DFT results

At the r2SCAN+rVV10 level, LiCa4GaAs2Te3 (space group P21/c) shows a computed Eg (direct) of 1.49 eV.

At the HSE06 level, AgInSiS4 (space group I-4) shows a computed Eg (direct) of 3.25 eV.

According to HSE06, trigonal Sc2CI2 (space group P-3m1, #164) has a computed Eg (direct) of 1.97 eV.

At the HSEsol level, orthorhombic Hf2N2Te (space group Immm, #71) shows a computed Eg (direct) of 1.53 eV, a computed band-gap energy (incl. SOC) of 1.28 eV, a density ρ of 9.09 g cm⁻³ and a decomposition energy (negative if stable) of 19 meV atom⁻¹.

According to HSE06, columbite-type magnesium metavanadate has a computed Eg (direct) of 3.61 eV.

According to HSE06, cubic TaCoGe (space group F-43m, #216) has a computed Eg (direct) of 2.28 eV.

According to HSE06, monoclinic LaAu3O6 (space group P21/m, #11) has a computed Eg (direct) of 3.37 eV.

According to HSE06, orthorhombic Th2ZrN4 (space group Pbam, #55) has a computed Eg (direct) of 1.58 eV and a computed band-gap energy (incl. SOC) of 1.03 eV.

According to HSE06, NaBa3CaB3N6 (space group R-3m) has a computed Eg (direct) of 3.80 eV, a computed band-gap energy (incl. SOC) of 3.36 eV, a density ρ of 4.19 g cm⁻³ and a decomposition energy (negative if stable) of 27 meV atom⁻¹.

At the HSE06 level, rhombohedral SrW6O12 (space group R-3, #148) shows a computed Eg (direct) of 3.05 eV.

At the HSE06 level, X2-Dy2SiO5 (remark: 4f levels left out) shows a computed Eg (direct) of 5.89 eV and a computed band-gap energy (incl. SOC) of 5.88 eV.

At the HSE06 level, monoclinic MgSnO2(OH)2 (space group Pm, #6) shows a computed Eg (direct) of 4.72 eV.

At the r2SCAN+U level, cubic Ni2Sc2O7 (space group Fd-3m, #227) shows a computed Eg (direct) of 1.17 eV.

According to HSE06, monoclinic barium tellurite (space group P21/m, #11) has a computed Eg (direct) of 3.90 eV. Experimentally, BaTeO3 (P21/m) has a smallest direct gap of 3.8 eV (powder, diffuse reflectance).

According to HSE06, tetragonal Cu2ZnGeO4 (space group I-42d, #122) has a computed Eg (direct) of 2.06 eV, a computed band-gap energy (incl. SOC) of 2.05 eV, a density ρ of 4.86 g cm⁻³ and a decomposition energy (negative if stable) of 58 meV atom⁻¹.

According to HSE06, orthorhombic gallium oxychloride (space group Pca21, #29) has a computed Eg (direct) of 4.18 eV.